r2SCAN gives Rb$_2$InRhO$_4$ (P-3m1) a valence-band separation E$_{v1}$ − E$_{v2}$ of 0.86 eV.

r2SCAN+rVV10 predicts that Ca4Te3S (P2/c) has a DOS effective mass m$_d$* of the conduction band of 0.89 m_0, an electron effective density of states (Nc) at 300 K of 2.1e+19 cm⁻³, an energy difference between the first and second conduction bands of 0.00 eV, a hole eff. mass of 0.56 m_0, a valence band DOS mass of 0.58 m_0 and an effective density of states in the valence band at 300 K of 1.1e+19 cm⁻³.

r2SCAN gives Hf$_2$Rh$_3$Pd$_3$ (Pmmm) a formation energy from the elements of -0.8 eV per atom.

r2SCAN gives Ti$_2$NbIr (Ama2) a shear modulus μ of 73.1 GPa, a modulus of elasticity of 195 GPa, a Poisson ratio of 0.34, a D$_{calc}$ of 9.84 g/cm^3, a bulk modulus of elasticity of 197 GPa and an elastic anisotropy index Aᵁ of 0.42.

r2SCAN predicts that Sr$_2$Ir$_3$AuGe$_4$ (P-4m2) has a real part ε$_1$ of the complex permittivity for 633 nm light of -6.9 and an imaginary relative permittivity (2nk) at 633 nm of 9.7.

r2SCAN predicts that Mg$_8$PdSi$_2$ (C2/m) has a nearest-neighbour Mg–Pd distance of 2.69 Å and a nearest-neighbour Mg–Si distance of 2.70 Å.

r2SCAN predicts that CuSnAs2 (I-42d) has a Cu 3d PDOS per atom integrated over occupied states of 9.7, a mean energy of the filled copper 3d states measured from the Fermi level of -2.94 eV, a Sn 5s PDOS per atom integrated over occupied states of 1.4, a mean energy of the filled tin 5s states measured from the Fermi level of -7.66 eV, a Sn 5p PDOS per atom integrated over occupied states of 2.2 and an As 4s PDOS per atom integrated over occupied states of 1.7.

r2SCAN gives CaSi$_2$B$_2$O$_8$ (P-1) an effective mass m$_n$* for electrons 12° away from [11−1] of 0.71 m_0, an effective mass m$_n$* for electrons 25° away from [111] of 1.1 m_0 and an effective mass m$_n$* for electrons 19° away from [1−10] of 1.3 m_0.

r2SCAN predicts that Ag$_4$Zn$_2$Sn (I4/mmm) has a CIELAB lightness L* of 91, a CIELAB a* of -1, a CIELAB b* of 0.00 and a chroma in the CIE L*a*b* colour space of 1.

r2SCAN+rVV10 predicts that C$_{13}$H$_9$I$_4$N (P-1) has an I 5p PDOS per atom integrated over occupied states of 5.1 and a mean energy of the filled iodine 5p states measured from the valence band edge of -1.43 eV.

r2SCAN+U gives ZnTiW(PO4)3 (R3c) a bulk modulus of 137 GPa.

r2SCAN+U gives Zn2Ni3O8 (P63mc) a bulk modulus of 178 GPa.

r2SCAN predicts that Y$_4$Zn (C2/m) has a magnetization M of 0.0 μB per atom.

r2SCAN gives La$_3$PdSn$_3$Ge$_2$ (P-62m) a worst-axis resistivity scaling figure of merit ρ$_0$ × λ of 46.7 ×10⁻¹⁶ Ω m².

r2SCAN predicts that NiRu$_4$P$_3$ (P6$_3$mc) has a principal EFG component V$_{zz}$ at the Ni site of 1.65 ×10²¹ V/m², an EFG asymmetry (Ni) of 0.00, a size of the Ni NMR quadrupolar coupling C$_Q$ of 6.46 MHz and a highest nuclear quadrupole resonance frequency of nickel of 3.23 MHz.

In the lab, BaTiS3 (P63/mmc) shows a bulk modulus of 55.4 GPa (powder, synchrotron XRD in a diamond anvil cell). r2SCAN predicts that BaTiS$_3$ (Cc) has a bulk modulus of elasticity of 37.2 GPa.